PBE run on vacancy-ordered double perovskite rubidium hexachlorotellurate(111) slab, 18.3 Å thin film finished: electron affinity = 3.5 eV
LDA run on wurtzite cadmium selenide(11-20) slab (P6_3mc), 6.4 Å thin film finished: electron affinity = 4.4 eV; vs lab value: CdSe (wurtzite, P63mc): electron affinity 4.95 eV (300 K)
PBE run on orthorhombic ordered Sn0.5Si0.5O2(100) slab (Pmn2_1), 8.9 Å thin film finished: electron affinity = 5.8 eV
PBEsol+D3(BJ) run on tetragonal In2GaP3(100) slab (I-4m2), 8.1 Å thin film finished: electron affinity = 3.9 eV
PBEsol+D3(BJ) run on monoclinic ordered Cd0.5Zn0.5Cl2 (C2/m), two-dimensional structure, 2-layer finished: electron affinity = 4.1 eV
LDA run on trigonal Ga3P2As(11-20) slab (P3m1), 5.8 Å thin film finished: electron affinity = 5.2 eV
HSE06 run on WMo2S4Te2, two-dimensional structure finished: electron affinity = 3.5 eV
HSE06@PBE run on rhombohedral molybdenum disulfide, two-dimensional structure, 3-layer (remark: doubtful: the step to a band edge, which was taken from another method's bands, may not hold here) finished: electron affinity = 3.8 eV; vs lab value: MoS2 (P63/mmc): electron affinity 4 eV
PBE run on zirconia, (001) slab, approximately 14 Å thick finished: electron affinity = 2.8 eV
PBE run on monoclinic Y2HfSiO7(010) slab (Cm), 13.8 Å thin film finished: electron affinity = 1.7 eV
PBE run on wurtzite aluminum arsenide(10-10) slab (P6_3mc), 14.0 Å thin film finished: electron affinity = 3.8 eV; vs lab value: AlAs (zincblende, F-43m): electron affinity 3.5 eV (298 K)
PBEsol run on titanium dioxide-II(010) slab (Pbcn), 8.2 Å thin film finished: electron affinity = 4.6 eV; vs lab value: TiO2 (rutile, P42/mnm): electron affinity 3.9 eV (approximate)
r2SCAN+rVV10 run on orthorhombic GeS (Pnma), sheet, 1 layer finished: electron affinity = 3.3 eV; vs lab value: GeS (Pnma): electron affinity 4.11 eV (photoemission ionisation energy minus band gap)
rev-vdW-DF2 run on thallium fluoride-I, two-dimensional structure, 4-layer finished: electron affinity = 2.8 eV
HSE06@PBE run on B1 zinc oxide(001) slab, 13.0 Å thin film finished: electron affinity = 4.3 eV; vs lab value: ZnO (phase not stated): electron affinity 4.1 eV (from conduction band level relative to vacuum)
HSE06@PBE run on CuPt-ordered Ga0.5Al0.5As(11-20) slab (R3m), 12.2 Å thin film finished: electron affinity = 3.9 eV